Calculated properties

Experiment gives GaAlO3 (alloy, R-3c) a band gap of 6.45 eV (film, XPS energy-loss onset). HSE06@PBE predicts that monoclinic GaAlO3 (C2/m, no. 12) has a computed direct band gap of 5.360 eV.

r²SCAN gives the (11-20) MnCo surface (P-6m2, no. 187) (6.1 Å slab) (remark: doubtful) a computed bandgap energy of 0.00 eV.

PET-OMAD-S (machine-learned potential) gives the (100) In2GaP3 surface (I-4m2, no. 119) (6.1 Å slab) a surface energy γ of 0.78 J/m2.

rev-vdW-DF2 predicts that Ga on the Sn site in HfSnS2Te2 (P3m1, no. 156) (-0.5% (0001) epitaxial strain, dopant fraction 1/4) has a N(E) within ~0.4 eV of EF of 0.309 states/eV per atom.

PET-OMat-S+D3(BJ) (machine-learned potential) predicts that HfZrSn2S4Se4 (C2/m, no. 12) has a polycrystalline shear modulus in the Voigt-Reuss-Hill approximation of 21.36 GPa, a VRH Young's modulus of 53.60 GPa, a maximum zone-centre vibrational frequency of the computational cell of 309.5 1/cm, an energy relative to the composition-weighted average of HfSnS2Se2 and ZrSnS2Se2 in their P2/m forms of 0.119 meV/atom and a Poisson's ratio (Hill) of 0.255.

LDA predicts that a neutral Li vacancy in InLiO (Cmmm) (under -0.8% of biaxial strain in the (110) plane (on the ordered crystal's own axes), 24-atom cell) has a mean outward displacement of first-shell atoms from the defect site of 0.134 Å and a maximum atomic displacement in the host lattice of 0.409 Å.

When AlNi3 (Pm-3m) is measured, the saturation moment per atom is 0.0575 μB (L12). PBEsol gives γ′-AlNi3 (Pm-3m) (remark: doubtful) a magnetic moment of 0.17 μB per atom.

PBE gives Ni on the Li site in NaLiTaNbO6 (R3, no. 146) (1 out of 4) a lattice parameter along the a axis of 5.388 Å, a c-axis length of 13.96 Å, an average distance from the dopant site to its 6 nearest neighbors of 2.200 Å and a change in average atomic volume of 0.065 %.

MACE-MPA-0 (machine-learned potential) predicts that a neutral Ba-site vacancy in Ba2NbTiO6 (P4/mmm, no. 123) (30-atom supercell, referenced to the pure elements) has an energy of formation of 2.92 eV.

r²SCAN gives Zn on the As site in RhNiAs (P4/nmm, no. 129) (with 25% zinc) (remark: doubtful) a N(E) within ~0.4 eV of EF of 0.627 states/eV per atom.

PBE gives Zr2AlN (P63/mmc) a N(E) within ~0.4 eV of EF of 0.383 states/eV per atom.

HSEsol gives TiGeN2O (Cm, no. 8) a computed largest spacing between adjacent energy levels near the Fermi level of 3.457 eV and a computed E_LUMO − E_HOMO of 3.457 eV.